Calculated properties

Pd3In [Pm-3m], +3.6% biaxial strain in the (110) plane, other dimensions held | PBEsol | average DOS within approximately ±0.2 eV of the Fermi level: 0.875 states/eV per atom | mean Fermi speed: 3.316 10⁵ m/s | energy relative to the unstrained structure: 41.72 meV atom⁻¹ | mean in-plane stress σ_∥ (positive = tensile): 11.04 GPa
Mn₄TaTi [F4̄3m] | SOGGA | average DOS within approximately ±0.2 eV of the Fermi level: 1.391 states/eV per atom | spin polarization P close to the Fermi level: 0.84 % | maximum local spin moment: 0.574 μ_B
TaSiGe [P3112], -2.4% uniaxial strain along [0001], other dimensions held | PBEsol | average DOS within approximately ±0.2 eV of the Fermi level: 0.334 states/eV per atom | energy relative to the unstrained structure: 13.24 meV atom⁻¹ | axial stress under uniaxial loading (tensile positive): -12.23 GPa
Hf2S [P63/mmc], -0.8% uniaxial strain along [1-100] | SCAN+rVV10 | calculated band-gap energy: 0.00 eV
tetragonal InAgSe₂, under biaxial strain of +1% in the (110) plane | PET-OMAD-S (machine-learned potential) | energy relative to the unstrained structure: 1.252 meV atom⁻¹ | mean in-plane stress σ_∥ (positive = tensile): 0.735 GPa
Cr [Im3̄m], under biaxial strain of +1% in the (001) plane | PBEsol | average DOS within approximately ±0.2 eV of the Fermi level: 0.706 states/eV per atom | mean Fermi speed: 5.197 10⁵ m/s | energy relative to the unstrained structure: 3.352 meV atom⁻¹ | mean in-plane stress σ_∥ (positive = tensile): 5.615 GPa
Pt₃IrW₄ [Fmm2] | vdW-DF-cx | calculated band-gap energy: 0.00 eV
Fe₂RuSr₃O₉ [P4/mmm] | PBEsol | average DOS within approximately ±0.4 eV of the Fermi level: 0.414 states/eV per atom | spin polarization P close to the Fermi level: -14.81 % | maximum local spin moment: 2.859 μ_B
SnSc₄Se₃ [Cmmm] | r2SCAN+SOC | average DOS within approximately ±0.2 eV of the Fermi level: 0.452 states/eV per atom
Al₂ScLaO₆ [P4/mmm] | PBEsol | hole effective mass (harmonic mean over directions): 0.764 m_0
CdRbF₃ [P4/mmm], same cell size and shape as RbCoF₃ | HSE06 | calculated band-gap energy: 5.34 eV
BiSnAu [I4mm] | r2SCAN+rVV10 | D_calc: 11.71 g/cm³ | avg. NN distance r_NN: 2.998 Å
Ga₄Ta₂Sc [I4/mmm], under biaxial strain of -1.5% in the (001) plane | r2SCAN | a-axis lattice constant: 6.501 Å | cell length c: 5.543 Å | D_calc: 9.722 g/cm³ | avg. NN distance r_NN: 2.647 Å | shortest Ga–X distance (X in the first shell): 2.575 Å | largest Ga–ligand distance in the first coordination shell: 2.931 Å
AgPt₂Fe [P4/mmm] | SevenNet-0 (machine-learned potential) | G_H: 54.21 GPa | E_VRH: 144.8 GPa | stiffness matrix element C11: 232.4 GPa | stiffness matrix element C12: 84.79 GPa | stiffness matrix element C13: 117.9 GPa | stiffness matrix element C33: 210.3 GPa
InSbSe₃ [P3m1] | r2SCAN+D3(BJ) | calculated minimum direct band gap: 0.745 eV; vs experiment: InSbSe3 (Pnma): band gap 0.92 eV (optical measurement)
IrSr₂O₄ [I4/mmm] | r2SCAN+D3(BJ) | formation enthalpy: -2.22 eV/atom
CrTlIO₆ [C2], 120° magnetic spiral | Hartree-Fock | maximum local spin moment: 2.182 μ_B
Cs2CuIrBr6 [Fm-3m] | MACE-MPA-0 (machine-learned potential) | average volume per atom: 30.2 Å³/atom
SnCd₂S₃ [P3̄m1] | PBEsol | G_H: 31.00 GPa | E_VRH: 81.84 GPa | stiffness matrix element C11: 116.8 GPa | stiffness matrix element C12: 55.47 GPa | stiffness matrix element C13: 57.68 GPa | stiffness matrix element C33: 106.8 GPa
CoV [Pm-3m], +0.5% uniaxial strain along [110] | OFR2 | average DOS within approximately ±0.2 eV of the Fermi level: 0.715 states/eV per atom | mean Fermi speed: 2.816 10⁵ m/s | spin polarization P close to the Fermi level: 71.60 % | maximum local spin moment: 1.304 μ_B | energy relative to the unstrained structure: 0.179 meV atom⁻¹ | axial stress under uniaxial loading (tensile positive): 1.239 GPa
BiLa₃Se₂ [P3̄m1], under 1.5 GPa pressure | vdW-DF2 | average volume per atom: 33.0 Å³/atom
VWTe₄ [Cm] | rev-vdW-DF2 (remark: doubtful: it includes the strain energy of another functional's geometry) | formation enthalpy: -0.19 eV/atom
Mn₂B [I4/mcm], uniaxial strain ∥ [100]: +1.5% | r2SCAN | average volume per atom: 8.6 Å³/atom; vs experiment: unstrained Mn2B (I4/mcm): volume 9.29 Å³/atom (diffraction)
VTiGe₂Si₂ [F222] | PBEsol | formation enthalpy: -0.47 eV/atom
AgBaPSe₄ [I4̄] | MGGAC | electron effective mass m*: 2.95 m_0
PdFeCaGe₂ [I4̄m2] | HSE06 (remark: not the ground state) | calculated band-gap energy: 0.00 eV
cubic TiSrO₃ | LAK (remark: doubtful) | hole effective mass (harmonic mean over directions): 1.193 m_0
Hf₂SSeTe₂ [Pmm2], under 0.5 GPa pressure | MACE-MPA-0 (machine-learned potential) | average volume per atom: 28.9 Å³/atom
LaAuTiO4 [P4/nmm], at 9 GPa | AM05 | average DOS within approximately ±0.4 eV of the Fermi level: 0.108 states/eV per atom
In2B2As3Sb [Fmm2], at 2 GPa | PBEsol (remark: doubtful: it relaxed to a cell whose proportions differ from the given one's by over 8%) | calculated band-gap energy: 0.00 eV
WFeSr₂O₆ [Fm3̄m], opposite spins on successive (111) layers | HSE12s (remark: doubtful: the run may have ended in a false, metastable or unconverged electronic or spin state) | maximum local spin moment: 0.000 μ_B; vs experiment: WFeSr2O6 (P21/c): ordered moment 3.86 μB (for Fe, 10 K, neutron powder diffraction)
RhNaS₂ [R3̄m] | PBEsol | electron effective mass m*: 0.35 m_0